{"formula": "AsPN2F4", "sg": "Cm", "xc": "rVV10", "mean electron mass [electron masses]": 0.87}
{"formula": "cotunnite HfO2", "sg": "Pnma", "case": "(010) surface, 9.9 Å film", "xc": "DFT-HSE06", "calculated smallest direct gap [eV]": 5.549, "measured": "bulk HfO2 (phase not stated): smallest direct gap 5.9 eV"}
{"formula": "Sr1 Zn2", "sg": "No. 191", "case": "Ag_Zn defect, 1 in every 24 substituted", "xc": "DFT-HSE06", "density of states within about 0.4 eV of the Fermi level [states/eV per atom]": 0.601}
{"formula": "Br3 Pb1 Tl1", "sg": "No. 63", "case": "Se_Br defect (2-fold site), 1 in every 18 substituted", "xc": "DFT-PBEsol", "net spin moment of the cell [μB]": 1, "largest spin moment on one atom [μB]": 0.427}
{"formula": "Au4 Ba1 Bi1", "sg": "No. 216", "case": "Ag_Au defect, 1 in every 16 substituted", "xc": "optPBE-vdW", "density of states within about 0.4 eV of the Fermi level [states/eV per atom]": 0.336}
{"formula": "La3 Li1 O12 Ti4", "sg": "No. 8", "case": "V_La⁰ defect (11-fold site), 40-atom cell, chemical potentials of the pure elements", "xc": "DFT-PBEsol", "defect formation energy [eV]": 4.21}
{"formula": "V3Ru5", "sg": "Pbam", "xc": "vdW-DF-C09", "density of states within about 0.4 eV of the Fermi level [states/eV per atom]": 0.593}
{"formula": "Au8 Ga2 Sc1", "sg": "No. 2", "xc": "DFT-r2SCAN", "density of states within about 0.4 eV of the Fermi level [states/eV per atom]": 0.278}
{"formula": "Co2 Fe1 Ni2", "sg": "No. 166", "case": "(0001)-oriented surface, film 10.1 angstroms in thickness", "xc": "DFT-r2SCAN", "work function [eV]": 5.14}
{"formula": "Sn2PbGe2STe4", "sg": "P1", "xc": "DFT-PBEsol", "mean electron mass [electron masses]": 0.21}
{"formula": "Nb1 Pd2 Zr3", "case": "(110) film, t_film ≈ 10 Å, surface ∥ parent {110}_cubic, outermost Pd → Pt", "xc": "MS-B86bl", "density of states within about 0.2 eV of the Fermi level [states/eV per atom]": 1.147}
{"formula": "Ti2Ag", "sg": "I4/mmm", "case": "Au substituting for Ti, 1 in 18", "xc": "DFT-r2SCAN", "substitution energy [eV]": -0.13}
{"formula": "macedonite (PbTiO3)", "case": "Sc_Pb defect, 1 in every 8 substituted", "xc": "DFT-r2SCAN", "net spin moment of the cell [μB]": 1, "largest spin moment on one atom [μB]": 0.157}
{"formula": "As2 Be1 K2 Rb2", "sg": "No. 166", "xc": "DFT-HSE06", "volume [Å³ per atom]": 36.9}
{"formula": "Au1 In1 Mg2", "sg": "No. 123", "xc": "r²SCAN+SOC", "density of states within about 0.4 eV of the Fermi level [states/eV per atom]": 0.321}
{"formula": "Pb7 S2 Se2 Te3", "sg": "No. 2", "case": "(100)-oriented surface, film 8.9 angstroms in thickness", "xc": "DFT-HSE06", "mean distance to the nearest neighbour [Å]": 2.912, "distance between the film's outermost nuclei [Å]": 7.839, "shortest distance between two atoms [Å]": 2.751}
{"formula": "Al1 Hf5 Pb2", "sg": "No. 140", "case": "(101)-oriented surface, film 12.3 angstroms in thickness", "xc": "DFT-HSE06", "calculated band gap [eV]": 0.00}
{"formula": "Y3CBi", "sg": "P4/mbm", "case": "(100) surface, 10.3 Å film", "xc": "DFT-HSE06", "calculated band gap [eV]": 0.00}
{"formula": "Al2 Co1 Ir1", "case": "(110) film, approx. thickness 10 Å, Ge instead of the outermost Al", "xc": "DFT (LDA)", "density of states within about 0.2 eV of the Fermi level [states/eV per atom]": 0.422}
{"formula": "As2 Cu1 U1", "sg": "No. 129", "xc": "DFT-PBEsol", "net moment [μB per atom]": 0.53, "measured": "net moment 0.318 μB/atom (by magnetic measurements, on a single crystal)"}
{"formula": "Al1 Ga4 P1 Sb4", "sg": "No. 44", "case": "Sb_Ga⁰ defect (site 4 of 4), supercell of 30 atoms", "xc": "DD-RSH-CAM+SOC", "calculated widest gap near the Fermi level [eV]": 0.498, "calculated gap between filled and empty levels [eV]": 0.498}
{"formula": "CsCl-type RuSi", "sg": "Pm-3m", "case": "Na substituting for Si, 1 in 16", "xc": "DFT-r2SCAN", "lattice constant a [Å]": 2.919, "mean distance from the doped site to its 8 nearest neighbours [Å]": 2.630, "change in volume per atom [%]": 0.532}
{"formula": "CrPt6Sb", "sg": "P4/mmm", "xc": "DFT-PBEsol", "density of states within about 0.4 eV of the Fermi level [states/eV per atom]": 0.946, "spin polarisation near the Fermi level [%]": 47.48, "largest spin moment on one atom [μB]": 2.955}
{"formula": "Hf6PtAl2", "sg": "P-62m", "case": "Cd substituting for Al, 1 in 6", "xc": "DFT-r2SCAN", "substitution energy [eV]": 1.37}